crystal & space group & case & functional & remark & top zone-centre optical mode [cm^-1] & experiment \\
\hline
HfAu2 & I4/mmm, No. 139 & at 6 gigapascals & GGA-PBEsol & without LO-TO splitting & 159 & - \\
PtAgCu6 & P4/mmm & - & GGA-PBEsol & without LO-TO splitting & 238 & - \\
montroydite (HgO) & - & - & PBEsol+D3(BJ) & doubtful: it relaxed to a cell whose proportions differ from the given one's by over 8%; without LO-TO splitting & 459 & - \\
Nb3Ru4Sn & R-3m, No. 166 & - & GGA-PBEsol & without LO-TO splitting & 212 & - \\
NbAs & I41md & - & r²SCAN & without LO-TO splitting & 268 & highest zone-centre phonon = 268.2 cm⁻¹ (non-centrosymmetric body-centred tetragonal (NbAs type), single crystal, 300 K, polarized micro-Raman) \\
Au8Ge & I4/mmm & - & PET-MAD-S 1.6 (machine-learned potential) & without LO-TO splitting & 114 & - \\
Hf2CoAl4 & Cm, No. 8 & - & PET-OMat-S (machine-learned potential) & without LO-TO splitting & 316 & - \\
RhLi7 & Fm-3m, No. 225 & - & MACE-MPA-0 (machine-learned potential) & without LO-TO splitting & 416 & - \\
AlPSiS & P3m1 & - & LDA & without LO-TO splitting & 537 & - \\
Al2TeS4 & C2/m, No. 12 & - & rev-vdW-DF2 & without LO-TO splitting & 519 & - \\
Mg4IrPtIn2 & P-6m2, No. 187 & - & MACE-MPA-0 (machine-learned potential) & without LO-TO splitting & 292 & - \\
MgSc5Ni3Au3 & Imm2, No. 44 & - & PET-OMat-S (machine-learned potential) & without LO-TO splitting & 255 & - \\
Re3Si & Pm-3n & - & GGA-PBEsol & without LO-TO splitting & 303 & - \\
CuNb & Pm-3m, No. 221 & - & r²SCAN & without LO-TO splitting & 160 & - \\
Rb2TaBr2I4 & I4/mmm & - & GGA-PBEsol & without LO-TO splitting & 214 & - \\
FeNiAg2 & P4mm, No. 99 & - & PET-OMat-S (machine-learned potential) & without LO-TO splitting & 232 & - \\
PbMgLa2O5 & Immm, No. 71 & - & GGA-PBEsol & without LO-TO splitting & 736 & - \\
AuZnAs & P6_3mc, No. 186 & - & PET-OMat-S (machine-learned potential) & without LO-TO splitting & 216 & - \\
FeCo2PdN & P4/mmm, No. 123 & - & PET-OMat-S (machine-learned potential) & without LO-TO splitting & 566 & - \\
UReB3 & P6_3/mmc, No. 194 & - & GGA-PBEsol & without LO-TO splitting & 965 & - \\
Ca2CrP3 & P-1, No. 2 & - & r²SCAN & without LO-TO splitting & 475 & - \\
CrS2 & - & free-standing 2D crystal & r²SCAN & not the ground state; without LO-TO splitting & 313 & - \\
Cr2HfVN4 & R3m & - & SevenNet-l3i5 (machine-learned potential) & without LO-TO splitting & 670 & - \\
tetragonal SnTiO3 & P4mm & - & GGA-PBEsol & without LO-TO splitting & 769 & SnTiO3 (R-3): highest zone-centre phonon = 706 cm⁻¹ (powder, 300 K, Raman) \\